Simulation summary

C$_6$H$_5$N$_5$ (P-1)
functional: r2SCAN+rVV10
cell volume per atom: 9.5 Å³ per atom
observed: volume 10.25 Å³/atom (293 K, diffraction)

Ni1 Rh2 Sn6 (P2$_1$/c)
functional: r2SCAN
cell volume per atom: 20.4 Å³ per atom